crystal, symmetry, system, functional, result, experiment
W2ReO9, P-3m1, -, DFT (PBEsol), lattice constant a 5.367 Å; lattice constant c 6.570 Å, -
In2Ga2P3As, Cm, -, r2SCAN meta-GGA, lattice constant a 13.39 Å; lattice constant b 4.035 Å; lattice constant c 7.050 Å; density 4.750 g/cm³; mean distance to the nearest neighbour 2.428 Å; β of the conventional cell 99.86 °, -
CsK3Br4, Im-3m, "point defect Se_{Br}, Se doping level: 25%", DFT (PBE), lattice constant a 8.274 Å; mean distance from the doped site to its 8 nearest neighbours 3.583 Å; change in volume per atom -0.641 %, -
Cs2ZrF6, P-3m1, -, DFT (PBEsol), lattice constant a 6.341 Å; lattice constant c 4.976 Å; density 4.513 g/cm³; mean distance to the nearest neighbour 2.248 Å; mean distance from Cs to its 12 nearest neighbours 3.191 Å, "a = 6.41, c = 5.01 Å (K2GeF6 type)"
BaCrO2, P4/mmm, "point defect In_{Cr}, 1 out of 8", DFT (PBE), lattice constant a 4.067 Å; lattice constant c 3.896 Å; mean distance from the doped site to its 4 nearest neighbours 2.239 Å; change in volume per atom 2.304 %, -
Cu, -, "(001) film, about 11 Å thick", DFT (PBE), lattice constant a 2.576 Å; mean distance to the nearest neighbour 2.538 Å; height between the outermost atoms 8.917 Å, -
α-quartz GeO2, -, -, DFT-LDA, lattice constant a 4.877 Å; lattice constant c 5.641 Å, "a = 4.987, c = 5.652 Å (alpha-quartz type, 300 K, diffraction)"
InFe3O6, R3, -, DFT (PBEsol), lattice constant a 5.119 Å; lattice constant c 13.80 Å, -
alpha-MgPd3, I4/mmm, "point defect Cd_{Pd} (site 1 of 3), Cd doping level: 4.17%", r2SCAN meta-GGA, lattice constant a 3.974 Å; lattice constant c 15.57 Å; mean distance from the doped site to its 12 nearest neighbours 2.825 Å; change in volume per atom 1.035 %, -
TiNbAlC, P-3m1, -, DFT-LDA, lattice constant a 3.043 Å; lattice constant c 13.65 Å, -
H4NF, P63mc, -, DFT-LDA, lattice constant a 4.341 Å; lattice constant c 7.038 Å, a = 4.44 Å (hP4)
HfTaV4, F-43m, -, DFT (PBE), lattice constant a 7.220 Å, -
MgZn2O3, Cm, "point defect Ga_{Zn} (site 3 of 4), Ga doping level: 25%", DFT (PBEsol), lattice constant a 11.86 Å; lattice constant b 3.285 Å; lattice constant c 7.716 Å; mean distance from the doped site to its 4 nearest neighbours 1.941 Å; change in volume per atom 2.248 %, -
rock salt SrO, Fm-3m, "point defect Ag_{Sr}, Ag doping level: 6.25%", DFT (PBEsol), lattice constant a 5.107 Å; mean distance from the doped site to its 6 nearest neighbours 2.577 Å; change in volume per atom -1.558 %, -
VMnAlC, P-6m2, "point defect Sn_{Al} (next to 6 Al and 6 Mn), Sn doping level: 25%", DFT (PBE), lattice constant a 2.947 Å; lattice constant c 12.70 Å; mean distance from the doped site to its 12 nearest neighbours 2.875 Å; change in volume per atom 4.179 %, -
HfZrN2, P-6m2, -, DFT (PBEsol), lattice constant a 3.142 Å; lattice constant c 5.412 Å; density 10.69 g/cm³; mean distance to the nearest neighbour 2.256 Å; shortest distance between two atoms 2.250 Å, -
CuH2, P4_2/mnm, -, DFT-LDA, lattice constant a 4.189 Å; lattice constant c 2.386 Å; density 5.200 g/cm³; mean distance to the nearest neighbour 1.671 Å; shortest distance between two atoms 1.671 Å, -
HfTi3O8, P2/m, "point defect N_{O} (site 1 of 4), N doping level: 12.5%", DFT-LDA, lattice constant a 4.621 Å; lattice constant b 3.005 Å; lattice constant c 9.306 Å; mean distance from the doped site to its 3 nearest neighbours 2.066 Å; change in volume per atom 1.577 %, -
Ga4Se3S, P3m1, "point defect Zn_{Ga} (site 2 of 4), 25% Zn-doped, under +2% (0001) epitaxial strain", PBE+D3(BJ), lattice constant a 3.812 Å; lattice constant c 15.04 Å; mean distance from the doped site to its 4 nearest neighbours 2.338 Å; change in volume per atom -3.269 %, -
VSeO4, P2_1/c, -, r2SCAN meta-GGA, lattice constant a 3.972 Å; lattice constant b 9.804 Å; lattice constant c 8.050 Å, "a = 4.017, b = 9.788, c = 8.001 Å (on the paper's own axes)"
BeCdSeTe, P3m1, "point defect Sb_{Se}, Sb doping level: 11.1%", r2SCAN meta-GGA, lattice constant a 4.145 Å; lattice constant c 6.967 Å; mean distance from the doped site to its nearest neighbour 2.377 Å; change in volume per atom 1.039 %, -
Sn4S5Se3, P3m1, "point defect Sb_{Sn} (site 2 of 4), 1 out of 12", PBE+D3(BJ), lattice constant a 3.734 Å; lattice constant c 23.58 Å; mean distance from the doped site to its 6 nearest neighbours 2.655 Å; change in volume per atom -0.030 %, -
TiTaCN, R3m, "Nb substituting for Ta, 1 in 7", r2SCAN meta-GGA, lattice constant a 3.081 Å; lattice constant c 15.19 Å; mean distance from the doped site to its 6 nearest neighbours 2.219 Å; change in volume per atom 0.053 %, -
full-Heusler Ni2MnSb, -, -, DFT (PBE), lattice constant a 6.065 Å, a = 6.013 Å (Cu2AlMn type (L21))
W5S6Se4, Cm, -, PBE+D3(BJ), lattice constant a 12.57 Å; lattice constant b 3.209 Å; lattice constant c 14.45 Å; density 8.547 g/cm³; mean distance to the nearest neighbour 2.437 Å; β of the conventional cell 107.9 °, -
La2PtAu, Amm2, -, DFT (PBEsol), lattice constant a 4.601 Å; lattice constant b 3.945 Å; lattice constant c 11.19 Å, -
Ga2TeSe, R3m, under -1% of biaxial strain in the (0001) plane (on the ordered crystal's own axes), PBE+D3(BJ), lattice constant a 3.899 Å; lattice constant c 24.48 Å, -
LaYAl2O6, R32, "point defect Pb_{Al}, 1 out of 8", DFT (PBEsol), lattice constant a 5.398 Å; lattice constant c 13.17 Å; mean distance from the doped site to its 6 nearest neighbours 2.222 Å; change in volume per atom 5.953 %, -
W3GeSi5, Cm, -, DFT (PBEsol), lattice constant a 8.519 Å; lattice constant b 3.223 Å; lattice constant c 9.676 Å; density 10.33 g/cm³; mean distance to the nearest neighbour 2.603 Å; β of the conventional cell 112.2 °, -
Sn2GeSiO8, Cmmm, "point defect In_{Sn}, 1 out of 4", r2SCAN meta-GGA, lattice constant a 6.380 Å; lattice constant b 6.543 Å; lattice constant c 6.006 Å; mean distance from the doped site to its 6 nearest neighbours 2.108 Å; change in volume per atom 1.525 %, -
LaCN2Cl, P2_1/m, -, DFT (PBEsol), lattice constant a 5.308 Å; lattice constant b 3.985 Å; lattice constant c 7.464 Å; density 4.589 g/cm³; mean distance to the nearest neighbour 1.844 Å; β of the conventional cell 100.7 °, "a = 5.33, b = 4.03, c = 7.545 Å (single crystal, 293 K, single-crystal X-ray diffraction, on the paper's own axes)"
Hf3Zr4N7, P-1, "point defect C_{N} (next to 6 Zr), 1 out of 14", r2SCAN meta-GGA, lattice constant a 3.227 Å; lattice constant b 7.225 Å; lattice constant c 7.936 Å; mean distance from the doped site to its 6 nearest neighbours 2.259 Å; change in volume per atom 0.647 %, -